When C22H18N2O2S4 (P21/c) at ambient pressure is measured, the volume is 11.51 Å³/atom (298 K, diffraction).
Task: estimate the HSE06+D3(BJ) result for C22H18N2O2S4 (P2_1/c, No. 14) (under an applied pressure of 2 GPa) (remark: doubtful: the cell isn't fully relaxed).
Answer: atomic volume 9.6 Å³/atom

Task: estimate the HSE12s result for Mg2GdPd (I4/mmm).
Answer: atomic volume 21.0 Å³/atom

Q: What does SevenNet-l3i5 (machine-learned potential) give for Y4RuNi3 (P4/mmm, No. 123)?
A: The atomic volume is 19.8 Å³/atom.

Task: estimate the DFT-HSE06 result for Y3Ta2N5O2 (I4/mmm, No. 139) (under an applied pressure of 10 GPa).
Answer: atomic volume 12.6 Å³/atom

Experimentally, Cs2TeBr6 (Fm-3m) has a volume of 35.71 Å³/atom (diffraction).
Q: What does DFT-PBEsol give for vacancy-ordered double perovskite Cs2TeBr6 (Fm-3m)?
A: The atomic volume is 35.7 Å³/atom.

Task: estimate the Stillinger-Weber (force field) result for Cd5S3Se2 (Cm, No. 8).
Answer: atomic volume 25.9 Å³/atom

Q: What does DFT-PBEsol give for Si5S6 (C2/m, No. 12)?
A: The atomic volume is 17.0 Å³/atom.

Q: What does MACE-MPA-0 (machine-learned potential) give for Hf2NiSi3 (Fmmm, No. 69)?
A: The atomic volume is 15.6 Å³/atom.

Task: estimate the PET-OMat-S+D3(BJ) (machine-learned potential) result for AgZnNbO4 (I-4, No. 82) ((001) plane strained biaxially by -0.75%).
Answer: atomic volume 16.6 Å³/atom

Task: estimate the DFT (LDA) result for Sc2CoGa (P4/mmm).
Answer: atomic volume 15.8 Å³/atom

Task: estimate the DFT-HSE06 result for PbCd3S4 (Pm, No. 6).
Answer: atomic volume 27.6 Å³/atom

Q: What does DFT-r2SCAN give for W3MoCu2Co10 (P4/mmm, No. 123) (under an applied pressure of 7.5 GPa)?
A: The atomic volume is 11.3 Å³/atom.

Task: estimate the DFT-r2SCAN result for Rh4CuAl3 (Pmmm, No. 47) (under an applied pressure of 4.5 GPa).
Answer: atomic volume 12.8 Å³/atom

Q: What does DFT-PBEsol give for Co2Ni3Si10 (Immm, No. 71)?
A: The atomic volume is 12.7 Å³/atom.

Task: estimate the DFT-PBEsol result for L12 titanium trialuminide (Pm-3m, No. 221).
Answer: atomic volume 15.4 Å³/atom

As measured, S (R-3) at ambient pressure has a volume of 24.10 Å³/atom (diffraction).
Q: What does rev-vdW-DF2 give for rhombohedral sulfur (R-3, No. 148) (under an applied pressure of 1 GPa)?
A: The atomic volume is 21.3 Å³/atom.

Q: What does PET-OMat-S (machine-learned potential) give for LuScSi (I4/mmm)?
A: The atomic volume is 21.8 Å³/atom.

Q: What does EAM (force field) give for Pt4PdCo7 (P-1, No. 2)?
A: The atomic volume is 12.6 Å³/atom.

Q: What does MS2 give for magnesium acetylide (P4_2/mnm, No. 136)?
A: The atomic volume is 12.6 Å³/atom.

Q: What does PET-MAD-S 1.6 (machine-learned potential) give for W5Sn (Cmmm, No. 65)?
A: The atomic volume is 16.5 Å³/atom.

Q: What does r2SCAN+D3(BJ) give for TaPtS4 (P2/m)?
A: The atomic volume is 19.9 Å³/atom.

Task: estimate the DFT-r2SCAN result for In4AlP2Sb3 (C2, No. 5).
Answer: atomic volume 24.0 Å³/atom

Task: estimate the rMS-RPBEl result for Au7Ge (Fm-3m, No. 225).
Answer: atomic volume 17.2 Å³/atom

Task: estimate the DFT (LDA) result for NbSI2 (C2, No. 5).
Answer: atomic volume 29.2 Å³/atom